Simulation summary

crystal	symmetry	system	method	remark	atomic volume [Å³/atom]	measured
cubic NbCdF6	No. 225	-	MS1	-	18.8	-
orthorhombic Bi2TeO6	No. 64	uniaxial strain ε = +2% along [010]	MACE-MPA-0 (machine-learned potential)	-	14.3	-
α-SrSiO3	No. 15	-	PET-OMat-S (machine-learned potential)	-	15.4	volume = 14.87 Å³/atom (293 K, diffraction)
Y2Mo2O7	Fd-3m	-1% biaxial strain in the (001) plane	GGA-PBEsol	-	12.0	unstrained Y2Mo2O7 (Fd-3m): volume = 12.17 Å³/atom (diffraction)
tetragonal NiO2	No. 141	-	DFT-LDA	-	9.7	-
tetragonal Ru4W	No. 87	-	r2SCAN meta-GGA	-	14.0	-
monoclinic Hg2Ge2PAs3	No. 5	C2 configuration, 42% heteroatomic pairs	SevenNet-l3i5 (machine-learned potential)	-	25.8	-
Ag5Li3	P4/mmm	at 12 GPa	PET-MAD-S 1.6 (machine-learned potential)	-	14.2	-
cubic MgCoMn2	No. 216	-	r2SCAN meta-GGA	not the ground state	14.3	-
CsCl-type AlPd	-	ε_biax = -0.8% in the (001) plane	LAK	doubtful: the k-mesh, or the interpolation on it, may be too coarse	14.7	-
tetragonal B2PAs	No. 122	uniaxial strain ε = +0.8% along [001]	HSE06 hybrid DFT	-	12.6	-
scrutinyite-type SnO2	-	uniaxial strain ε = +1.2% along [001]	r2SCAN meta-GGA	-	12.0	unstrained SnO2 (P42/mnm): volume = 11.91 Å³/atom (diffraction)
orthorhombic BiF3	No. 63	-	r2SCAN+rVV10	-	13.1	BiF3 (Fm-3m): volume = 12.10 Å³/atom (295 K, diffraction)
trigonal ZrW2S5Te	No. 156	-	rVV10	-	21.1	-
hexagonal diamond Si	No. 194	ε_biax = -3.6% in the (11-20) plane	Stillinger-Weber (force field)	-	19.2	unstrained Si (Fd-3m): volume = 20.02 Å³/atom (298 K, diffraction)
cubic perovskite TlNiF3	Pm-3m	-	r2SCAN meta-GGA	-	13.6	-
tetragonal Sn3InPt4La2	No. 115	-	PET-MAD-S 1.6 (machine-learned potential)	-	22.7	-
beta-ZrSi	-	uniaxial strain ε = +0.75% along [100]	PET-OMAD-S (machine-learned potential)	-	17.3	unstrained ZrSi (Cmcm): volume = 17.49 Å³/atom (diffraction)
orthorhombic Al5Sb3Te3	No. 25	-	PET-OMat-S+D3(BJ) (machine-learned potential)	-	30.2	-
monoclinic InTlSe	No. 12	ε_biax = +1% in the (001) plane	GGA-PBEsol	-	28.4	-
orthorhombic Sn2S2TeSe	No. 26	-	r2SCAN+D3(BJ)	-	26.5	-
Hf5Si	Cmmm	at 5 GPa	r2SCAN meta-GGA	-	19.5	-
rhombohedral Ga3N2As	No. 155	-	rVV10	-	21.2	-
tetragonal BiMnFr	No. 129	-	SOGGA	-	34.3	-
tetragonal ZrSiS4	No. 88	-	r2SCAN meta-GGA	-	18.9	-
monoclinic CGeSi3	No. 12	at 4 GPa	GFN1-xTB (tight binding)	-	17.1	-
rhombohedral VAuO2	No. 166	at 15 GPa	PET-MAD-S 1.6 (machine-learned potential)	-	10.8	-
chalcopyrite ZnSnP2	I-42d	+2% biaxial strain in the (001) plane	PBEsol+D3(BJ)	-	22.0	-
Rb4Te3Se	Pm	-	r2SCAN meta-GGA	-	38.9	-
cubic Al2AgCo	No. 225	-	AM05	-	13.5	-
monoclinic RhMnCl6	No. 5	↑↑ spin arrangement	DFT-LDA	-	20.1	-
L12-ordered Pt3Co	-	uniaxial strain ε = -1.5% along [110]	MACE-MPA-0 (machine-learned potential)	-	14.6	unstrained Pt3Co (Pm-3m): volume = 14.06 Å³/atom (diffraction)